First-principles data

According to PBEsol, trigonal Fe2Al3 [P-3m1, No. 164] (remark: not the ground state) has a shear sound speed (polycrystalline) of 3.635 km/s and a θD from the mean sound velocity of 499.3 K.
According to SevenNet-l3i5 (machine-learned potential), L12 TiPd3 has a mean atomic volume of 15.2 Å^3/atom. Experimentally, it has a volume of 13.94 Å³/atom (diffraction).
At the HSE06 level, cubic Pd7Fe [Fm-3m, No. 225] shows a calculated band gap of 0.00 eV.
According to HSE06, Cu3Sn [P63/mmc] (-1.5% biaxial strain in the (11-20) plane) has an electronic DOS in a window of about ±0.2 eV centered on the Fermi energy of 0.205 states/eV per atom and an average in-plane stress (σxx + σyy)/2 (tensile > 0) of -1.864 GPa.
According to r2SCAN, hexagonal ZrNiSi [P6_3mc, No. 186] has a calculated band gap of 0.00 eV.
According to HSE06, Rb3ZnF6 [P-1] (remark: doubtful: this method may have relaxed the cell to another structure than the given one; without LO-TO splitting) has a highest Γ-point phonon frequency of 506 cm-1.
According to PBEsol, orthorhombic NbNiB4 [Cmmm, No. 65] has a formation energy from the elements of -0.37 eV/atom.
At the r2SCAN+D3(BJ)-ATM level, rhombohedral MgAl2GeO6 [R3, No. 146] shows a hole effective mass mh* harmonically averaged over directions of 2.152 m₀.